Simulation summary

We ran DFT-HSE06 on BN (Fmm2) and found that its calculated E_g^dir is 5.942 eV. Measurements on BN (hexagonal (h-BN), P63/mmc) find a smallest direct gap of 6.45 eV (film, doped, 300 K, photocurrent excitation spectroscopy).